compound; symmetry; system; measured; method; remark; result
MoW₆N₇; No. 187; +3% (11-20) biaxial strain; -; r2SCAN; -; "near-Fermi-level density of states (DOS, window half-width ≈ 0.4 eV) 0.527 states/eV per atom; strain energy E_s 31.38 meV/atom; ⟨σ_∥⟩ (tension positive) 14.53 GPa"
ZrGeSb; No. 129; under +4.5% shear between [100] and [001]; -; LDA; -; near-Fermi-level density of states (DOS, window half-width ≈ 0.2 eV) 0.350 states/eV per atom
alumina (Al₂O₃); No. 160; -; Al2O3 (R-3c): band gap = 8.8 eV; RPBE; -; calculated minimum vertical band gap 4.263 eV
InAl₃P₄; No. 38; -; -; PBE; -; static dielectric constant 11.2
Zn₂NI; No. 156; -; -; PBE+D3(BJ); -; "modulus of rigidity (Hill average) 14.55 GPa; isotropic Young's modulus in the Voigt–Reuss–Hill (VRH) scheme 39.57 GPa; C11 128.0 GPa; C12 41.21 GPa; C13 13.35 GPa"
AlCuCs₂Cl₆; No. 225; -; -; PET-MAD-S 1.6 (machine-learned potential); -; volume per atom 24.8 A^3/atom
SnSi₂; No. 225; -; -; PET-OMAD-S (machine-learned potential); -; volume per atom 22.4 A^3/atom
Rb2PtC2; P-3m1; on the lattice of K2PtC2; -; HSE06@PBE; -; calculated minimum vertical band gap 2.067 eV
body-centered cubic niobium; -; -; -; r2SCAN; -; "near-Fermi-level density of states (DOS, window half-width ≈ 0.2 eV) 1.454 states/eV per atom; Fermi velocity averaged over the Fermi surface 5.818 10⁵ m/s"
ZnCd₃Mg₂Te₆; No. 21; [100] axis strained uniaxially by +0.5%; -; PBE; -; m_e* 0.10 m0
SiSn; No. 51; -3.6% biaxial strain parallel to (100), zero out-of-plane strain; -; vdW-DF-C09; -; lowest Γ-point phonon frequency excluding acoustic modes (imaginary reported as negative) -40.49 cm⁻¹
Au₇Pd; No. 65; [100] axis strained uniaxially by -1%; -; EAM (force field); -; "strain energy E_s 0.490 meV/atom; uniaxial stress σ (positive in tension) -0.971 GPa"
Pb₄AuPd; No. 97; -; -; EAM (force field); doubtful: it relaxed to a cell whose proportions differ from the given one's by over 8%; volume per atom 25.7 A^3/atom
SnSi₃O₈; No. 143; -; -; PBEsol; -; calculated minimum vertical band gap 3.446 eV
NiCaSi₂O₆; No. 15; [001] axis strained uniaxially by +1%; -; PBE+U; -; magnetic moment per atom 0.20 μ_B/atom
SnSi4C5; R3m; +4.5% shear strain between [1-100] and [0001]; -; GFN1-xTB (tight binding); -; m_e* 0.68 m0
InBP₂; No. 160; -; -; PET-OMat-S (machine-learned potential); -; C44 49.75 GPa
SnGeSi₂O₈; No. 5; -1.2% (100) biaxial strain; -; PBE; -; volume per atom 15.9 A^3/atom
Fe₂NdSb₂; No. 139; -; -; PBE; -; magnetic moment per atom 1.73 μ_B/atom
NiSb3; Im-3; -; -; SevenNet-l3i5 (machine-learned potential); -; enthalpy of formation -0.17 eV/atom
Mo₃WSe₈; No. 25; +1.5% biaxial strain parallel to (010), zero out-of-plane strain; -; rev-vdW-DF2; doubtful; m_e* 0.93 m0
MnGeS₂; No. 12; -; -; LDA+U; -; largest atomic spin magnetic moment 4.386 Bohr magnetons
IrRuO₃; No. 161; -; -; PET-OMat-S (machine-learned potential); doubtful: it relaxed to a cell whose proportions differ from the given one's by over 8%; volume per atom 11.0 A^3/atom
titanium monosilicide (TiSi); No. 65; +0.5% (010) biaxial strain; -; MACE-MPA-0 (machine-learned potential); -; "strain energy E_s 0.300 meV/atom; ⟨σ_∥⟩ (tension positive) 0.627 GPa"